Computed values

Measurements on C4H10N4O2 (P21/c) find a volume of 8.16 Å³/atom (173 K, diffraction). HSE06+D3 gives C4H10N4O2 (P2_1/c) a mean atomic volume of 8 Å3/atom. In experiments on Pt (Fm-3m), the volume is 15.08 Å³/atom (diffraction). GGA-PBEsol predicts that face-centered cubic Pt has a mean atomic volume of 15 Å3/atom. As measured, TiCr2 (P63/mmc) has a volume of 14.05 Å³/atom (diffraction). r²SCAN predicts that C14 TiCr2 (P63/mmc) has a mean atomic volume of 13 Å3/atom. Measurements on unstrained YSi2 (P6/mmm) find a volume of 17.53 Å³/atom (diffraction). GGA-PBEsol gives hexagonal YSi2 (-2% uniaxial deformation along [0001]) a mean atomic volume of 18 Å3/atom. SevenNet-l3i5 (machine-learned potential) predicts that Ag2AsOF5 (Imm2) ((001)-plane biaxial strain: -2%) has a mean atomic volume of 18 Å3/atom. HISS gives RuCo5 (Cmmm) (remark: doubtful: the cell isn't fully relaxed) a mean atomic volume of 13 Å3/atom. In the lab, Mn3Pt (Pm-3m) shows a volume of 14.08 Å³/atom (diffraction). WC predicts that Mn3Pt (Pm-3n) (remark: not the ground state) has a mean atomic volume of 12 Å3/atom. When NaAlSiO4 (P32) is measured, the volume is 13.44 Å³/atom (300 K, diffraction). SevenNet-l3i5 (machine-learned potential) predicts that NaAlSiO4 (C2) has a mean atomic volume of 14 Å3/atom. PET-OMAD-S (machine-learned potential) gives Sb7O5F11 (C2) a mean atomic volume of 15 Å3/atom. LDA predicts that MgZrF6 (P4/mmm) ((001)-plane biaxial strain: +0.8%) has a mean atomic volume of 16 Å3/atom. r²SCAN gives Ni2In-type MnFeGe (P6_3/mmc) (+1% uniaxial deformation along [1-100]) a mean atomic volume of 13 Å3/atom. GGA-PBEsol gives Y2GaAl4Si (Amm2) a mean atomic volume of 19 Å3/atom.